- TiAu in #129, constrained to the TiCu lattice: GGA-PBEsol ρλ figure of merit for basal-plane transport 9.886 10⁻¹⁶ Ω m², ρ0 × λ (∥ c) 21.27 10⁻¹⁶ Ω m²
- Nb2C in #164, P = 6 GPa: GGA-PBEsol lattice parameter a 3.085 angstrom, c lattice constant 4.905 angstrom, density 8.123 g/cm^3, ⟨dNN⟩ 2.167 angstrom, minimum distance from Nb to its nearest neighbors 2.167 angstrom, maximum first-shell Nb–neighbour separation r_max 2.167 angstrom; vs lab value: Nb2C (Mo2C type, P-3m1) at ambient pressure: density = 7.85 g/cm³ (x-ray); Nb2C (Mo2C type, pseudohexagonal, P-3m1) at ambient pressure: a = 3.128, c = 4.974 Å
- ScAgO2 in #194: GGA-PBEsol mh* (harmonic average over directions) 1.468 m0
- Nb3Ag in Pm-3m: PBE+SOC N(E) within ~0.2 eV of EF 1.346 states/eV per atom, Fermi velocity averaged over the Fermi surface 3.593 10⁵ m/s
- RuIr in P4/mmm: LDA average volume per atom 13.4 Å³/atom
- antifluorite Mg2Ge in #225: HSE06@PBE calculated min. direct gap 1.693 eV; vs lab value: smallest direct gap = 1.64 eV
- Na2O in Fm-3m: PET-OMat-S (machine-learned potential) average volume per atom 14.6 Å³/atom; vs lab value: volume = 14.25 Å³/atom (diffraction)
- InGaN2 in P3m1: PET-MAD-S 1.6 (machine-learned potential) formation energy -0.32 eV atom⁻¹
- Zr4CN3 in #123, constrained to the Ti4CN3 lattice: r²SCAN N(E) within ~0.2 eV of EF 0.248 states/eV per atom
- ZnSiN2 in #166, (11-20)-plane biaxial strain: -2%: GGA-PBEsol GH 150.8 GPa, Hill-averaged Young's modulus 385.4 GPa, E(ε) − E(0) 13.73 meV per atom, mean in-plane stress (negative in compression) -12.54 GPa, ν_VRH 0.278
- rock-salt BaTe in #225, (110)-plane biaxial strain: +2%: GW (G0W0@PBE) calculated min. direct gap 2.833 eV
- In4P3Bi in #121: revTPSS (remark: doubtful: it includes the strain energy of another functional's geometry) formation energy -0.04 eV atom⁻¹
- TiAl2Ru3 in P4/mmm: LDA N(E) within ~0.2 eV of EF 0.669 states/eV per atom
- B3AlP4 in P3m1: PET-OMAD-S (machine-learned potential) (remark: without LO-TO splitting) ω_max(Γ) 737 1/cm
- GaAl2PAs2 in #8: GGA-PBEsol average volume per atom 22.0 Å³/atom
- rutile GeO2 in P42/mnm: GGA-PBEsol mh* (harmonic average over directions) 1.262 m0, GH 133.4 GPa, Hill-averaged Young's modulus 335.5 GPa, elastic constant C11 296.0 GPa, elastic constant C12 172.2 GPa; vs lab value: shear modulus = 150.8 GPa (rutile structure, 298 K, isotropic average), Young's modulus = 378 GPa (tetragonal), C11 = 337.2 GPa (single crystal, ultrasonics), C12 = 188.2 GPa (rutile structure, 298 K)
- TiAg2In in #225: LDA elastic constant C44 83.29 GPa, ν_VRH 0.402
- TiTaNbAl5 in P4/mmm: r²SCAN formation energy -0.39 eV atom⁻¹
- antifluorite Na2Te, uniaxially strained by +1.6% along [110]: GGA-PBEsol longitudinal wave speed cL in a polycrystal 3.426 km s⁻¹, transverse sound velocity vt of the polycrystalline aggregate 1.959 km s⁻¹, Debye temperature ΘD from the average sound velocity 204.3 K
- Ti2CuGa in #123, constrained to the Ti2CuAl lattice: vdW-DF calculated bandgap 0.00 eV
- CaF2 in #225, uniaxially strained by +0.5% along [001]: PBE+D3 average volume per atom 13.8 Å³/atom; vs lab value: unstrained CaF2 (Fm-3m): volume = 13.59 Å³/atom (298 K, diffraction)
- TaMo in #221, constrained to the WMo lattice: GGA-PBEsol ⟨dNN⟩ 2.723 angstrom, mean Ta-site bond distance (CN = 8) 2.723 angstrom
- PdTi in P4/mmm: GGA-PBEsol frequency of the lowest Γ-point optical mode (negative values denote imaginary frequencies) 167.3 1/cm
- nickeline (NiAs): LDA N(E) within ~0.2 eV of EF 0.569 states/eV per atom